r²SCAN+rVV10 run on AgScSe2 (P3m1), no spin finished: volume = 23.5 Å³ per atom
DFT (r2SCAN) run on Ba8Sc2Cr4Hf5Ge2V2O20 (P4/mmm, #123) finished: volume = 15.6 Å³ per atom
r²SCAN+rVV10 run on PtSi2As4 (P-3, #147) finished: volume = 21.0 Å³ per atom
DFT (r2SCAN) run on Mo2ThInN5 (P3, #143) finished: volume = 13.4 Å³ per atom
DFT (r2SCAN) run on Bi4InCuBa4 (P-1, #2), no spin finished: volume = 38.8 Å³ per atom
DFT (r2SCAN) run on Nb3In6Si (Cm) finished: volume = 22.4 Å³ per atom
DFT (r2SCAN) run on Bi2O3 (P3_2, #145) finished: volume = 20.7 Å³ per atom [expt.: Bi2O3 (P-421c): volume = 16.91 Å³/atom (diffraction)]
r²SCAN+rVV10 run on Ru3Te5 (Cm, #8) finished: volume = 22.3 Å³ per atom
r²SCAN+rVV10 run on Bi3Ag3NiSc (I4/mmm, #139) finished: volume = 22.9 Å³ per atom
r²SCAN+rVV10 run on B2SeS2 (C2/c) finished: volume = 16.6 Å³ per atom
r²SCAN+U run on TiNi3O5 (R-3m, #166) finished: volume = 10.1 Å³ per atom
DFT (r2SCAN) run on Sn2SrSe5 (C2/c, #15), no spin finished: volume = 28.7 Å³ per atom
DFT (r2SCAN) run on FeGa2Al6 (P-62m) finished: volume = 15.4 Å³ per atom
DFT (r2SCAN) run on Sr4Rh2Se5F4 (Pc), no spin finished: volume = 21.2 Å³ per atom
r²SCAN+U run on TiGeMoO6 (P-42_1m, #113) finished: volume = 10.5 Å³ per atom
DFT (r2SCAN) run on ScYO3 (Ibca, #73) finished: volume = 13.4 Å³ per atom